Calculated properties

| crystal | space group | system | theory | remark | result | measured |
|---|---|---|---|---|---|---|
| trigonal K₂TeO₃ | P321 | - | DFT (PBEsol) | - | B0 25 GPa | - |
| body-centered tetragonal In | - | under uniaxial strain of +2% in the [001] direction, other dimensions fixed | DFT-LDA | - | near-Fermi-level density of states (DOS, window half-width ≈ 0.2 eV) 0.441 states/eV per atom; mean Fermi velocity ⟨vF⟩ 14.79 10⁵ m/s; orientationally averaged unscreened plasma frequency 10.03 eV; unscreened plasma energy in the basal plane 10.00 eV; unscreened plasma frequency along c 10.10 eV; orientationally averaged ρλ figure of merit 7.708 10⁻¹⁶ Ω m² | unstrained In (I4/mmm): plasma energy 10.9 eV (unrestricted Drude plus two-Lorentz fit) |
| monoclinic Sc₆As₂PSe₃ | C2/m | uniaxial [100] strain of +2.4% | PET-OMat-S (machine-learned potential) | - | lowest zone-centre optic mode frequency (negative when imaginary) 91.78 cm^-1 | - |
| tetragonal MoZn₃ | P4/mmm | - | hybrid DFT (HSE06) | - | enthalpy of formation 0.11 eV/atom | - |
| Y2ZnAlC | P4/mmm | - | PET-OMat-S (machine-learned potential) | - | isotropic shear modulus μ (Hill approximation) 62.27 GPa; aggregate Young's modulus Y (VRH) 150.8 GPa; c11 183.3 GPa; c12 29.33 GPa; c13 34.59 GPa; c33 222.8 GPa | - |
| Fe3Al2Ge | P-3m1 | on the lattice of Fe3Al2Si | PET-OMat-S (machine-learned potential) | without LO-TO splitting | highest optical phonon frequency at Γ 392 cm^-1 | - |
| Ca2InO3F | P4/nmm | - | hybrid DFT (HSE06) | - | lowest zone-centre optic mode frequency (negative when imaginary) -155.3 cm^-1 | - |
| tetragonal ZrGeO₄ | I4₁/amd | -1% equibiaxial strain in (001) | hybrid DFT (HSE06) | - | computed band gap 6.33 eV | - |
| tetragonal Ti₃Ir₂Pd | P4/mmm | - | DFT (PBEsol) | - | lowest zone-centre optic mode frequency (negative when imaginary) 71.40 cm^-1 | - |
| orthorhombic SnO₂ | Pbca | +1% equibiaxial strain in (001) | optPBE-vdW | - | V/N 11.6 Å³ per atom | unstrained SnO2 (P42/mnm): volume 11.91 Å³/atom (diffraction) |
| ZrHf2B6 | P6/mmm | - | WC | - | V/N 9.9 Å³ per atom | - |
| monoclinic LuWN₃ | P2₁/m | - | DFT (r2SCAN) | - | transverse elastic wave velocity in the polycrystal 2.245 km s⁻¹; θD^el 303.2 K | - |
| tetragonal B₃N₂P | I4̄m2 | uniaxial [100] strain of +1.5% | GFN1-xTB (tight binding) | - | lowest zone-centre optic mode frequency (negative when imaginary) 327.7 cm^-1 | - |
| PdNiGa2 | P4/mmm | - | DFT (r2SCAN) | - | V/N 13.2 Å³ per atom | - |
| tetragonal InGa₂Al₃P₆ | P4̄m2 | pressure: 0.5 GPa | sX-LDA | - | computed band gap 1.84 eV | - |
| BaRhO6I | P312 | +6.75% shear strain between [11-20] and [0001] | DFT (PBEsol) | - | energy relative to the unstrained structure 6.766 meV per atom; shear stress σs 1.982 GPa | - |
| tetragonal Ba₂ScO₃F | P4/nmm | - | hybrid DFT (HSE06) | - | a-axis lattice constant 4.133 angstrom; unit-cell edge length c 13.70 angstrom; crystal density 5.487 g/cm^3; mean nearest-neighbour distance 2.288 angstrom; minimum first-shell distance around O 1.990 angstrom; longest O–X distance (X = first-shell neighbor) 2.088 angstrom | - |
| rhombohedral Sc₂NaCuO₄ | R3̄m | 1/1 SL | vdW-DF-cx | - | enthalpy of formation -2.75 eV/atom | - |
| ScTiMo4 | F-43m | on the lattice of ScHfMo4 | SOGGA | - | near-Fermi-level density of states (DOS, window half-width ≈ 0.2 eV) 0.791 states/eV per atom | - |
| orthorhombic Ba₂Au₂In | Immm | - | DFT (PBEsol) | - | lowest zone-centre optic mode frequency (negative when imaginary) 50.38 cm^-1; dimensionless electron–phonon coupling λel-ph 0.555; mean free path of electrons at 300 K 4.365 nm | - |
| monoclinic Ag₂GeS₃ | Cc | -1% equibiaxial strain in (010) | HSE03 | - | computed band gap 1.46 eV | unstrained Ag2GeS3 (Cmc21): band gap 2.04 eV (powder, UV-vis diffuse reflectance) |
| monoclinic In₂ZrF₆ | C2/m | uniaxial [100] strain of +2% | DFT (r2SCAN) | without LO-TO splitting | highest optical phonon frequency at Γ 577 cm^-1 | - |
| hexagonal CaInAsO | P6₃mc | - | r2SCAN+D3(BJ)-ATM | - | V/N 21.0 Å³ per atom | - |
| trigonal Cd₈S₇O | P3m1 | - | PET-MAD-S 1.6 (machine-learned potential) | - | isotropic shear modulus μ (Hill approximation) 14.84 GPa; aggregate Young's modulus Y (VRH) 41.37 GPa; highest Gamma-point phonon wavenumber of the calculated cell 399.5 cm^-1; Voigt-Reuss-Hill Poisson ratio ν_VRH 0.394; polycrystalline longitudinal elastic wave velocity vl 4.141 km s⁻¹; transverse elastic wave velocity in the polycrystal 1.733 km s⁻¹ | - |
| rhombohedral CdGa₄P₄Se | R3m | uniaxial [0001] strain of -1% | DFT (PBEsol) | - | energy relative to the unstrained structure 0.969 meV per atom; applied uniaxial stress (σ > 0 for tension) -1.444 GPa | - |
| Sc2O2Te | P-3m1 | - | DFT (r2SCAN) | - | near-Fermi-level density of states (DOS, window half-width ≈ 0.2 eV) 0.058 states/eV per atom | - |
| trigonal AuAs | P3̄m1 | lattice fixed to that of PtAs | hybrid DFT (HSE06) | - | computed band gap 0.00 eV | - |
| orthorhombic Ga₃AlAsSb₃ | Pmm2 | - | DFT (r2SCAN) | doubtful | orientationally averaged effective hole mass (harmonic average) 0.108 m_0 | - |
| LaLuO3 | Pnma | - | DFT (PBEsol) | without LO-TO splitting | highest optical phonon frequency at Γ 624 cm^-1 | - |
| tetragonal NaCaAsO₄ | I4̄ | - | SevenNet-0 (machine-learned potential) | without LO-TO splitting | highest optical phonon frequency at Γ 775 cm^-1 | - |
| MgTe | F-43m | -2% uniaxial strain along [110] | hybrid DFT (HSE06) | - | computed minimum direct band gap 3.190 eV | unstrained MgTe (F-43m): band gap 3.5 eV (quoted in the Experimental column of Table 1) |
| tetragonal Mg₄LaAl₃ | P4/mmm | - | HISS | - | near-Fermi-level density of states (DOS, window half-width ≈ 0.2 eV) 0.322 states/eV per atom | - |